First-principles data

TaPbSe₂ (space group P6̄m2) was studied in PBEsol, where its lattice parameter a equals 3.420 Å, its cell parameter along the c axis equals 9.345 Å, its theoretical density equals 9.581 g cm⁻³, its average nearest-neighbor distance ⟨d_NN⟩ equals 2.687 Å, its minimum first-shell distance around Pb equals 3.016 Å and its longest Pb–X distance (X = first-shell neighbor) equals 3.016 Å. In experiments on TaPbSe2 (P-6m2), a = 3.447, c = 9.353 Å (295 K, powder X-ray diffraction).